DFT results

EAM (force field) run on TaW (Cmmm, No. 65), (100) plane strained biaxially by -1.2% (remark: without LO-TO splitting) finished: highest phonon wavenumber at q = 0 (without LO–TO splitting) = 203 cm^-1
optB88-vdW run on zincblende InP, uniaxially strained by -2.25% along [110] (remark: without LO-TO splitting) finished: highest phonon wavenumber at q = 0 (without LO–TO splitting) = 292 cm^-1; vs experimental value: unstrained InP (zinc blende (B3), F-43m): highest zone-centre phonon = 306.9 cm⁻¹ (confocal micro-Raman)